DFT results

With HSE06+D3, we obtain for tetragonal silver indium selenide an a-axis length of 6.075 Å and a c lattice constant of 11.679 Å. In the lab, AgInSe2 (I-42d) shows a = 6.102, c = 11.69 Å (chalcopyrite, 298 K).

With revPBE+D3, we obtain for TiP-type molybdenum monocarbide an a-axis length of 2.965 Å and a c lattice constant of 10.671 Å. In experiments on it, a = 2.932, c = 10.97 Å (γ', TiAs type, 298 K).

With r²SCAN+D3, we obtain for rhombohedral boron carbide an a-axis length of 5.617 Å and a c lattice constant of 12.041 Å. As measured, B4C (R-3m) has a = 5.6, c = 12.07 Å.

With revTPSS, we obtain for SrZrO3 (Pnma) an a-axis length of 5.850 Å, a b of 8.223 Å and a c lattice constant of 5.804 Å. Experiment gives it a = 4.101 Å (perovskite, on the paper's own axes).

Calculations on Cu (Fm-3m) with vdW-DF2 yield an a-axis length of 3.754 Å. Experiment gives it a = 3.615 Å (ccp).

Calculations on La2MgTiO6 (P21/c) with B3LYP yield an a-axis length of 5.584 Å, a b of 5.659 Å, a c lattice constant of 9.691 Å and an interaxial angle β of 125.12 °. Measurements on it find a = 5.564 Å (powder XRD, on the paper's own axes).

With LAK, we obtain for Ba5(BO3)3F (Pnma) an a-axis length of 7.664 Å, a b of 15.021 Å and a c lattice constant of 10.375 Å. In experiments on it, a = 7.608, b = 14.83, c = 10.287 Å (orthorhombic, Sr5(BO3)3F type, Pnma setting, X-ray diffraction, on the paper's own axes).

Calculations on dicalcium nitride (R-3m, #166) with rev-vdW-DF2 yield an a-axis length of 3.573 Å and a c lattice constant of 18.983 Å. In experiments on it, a = 3.624, c = 19.1 Å (powder diffraction).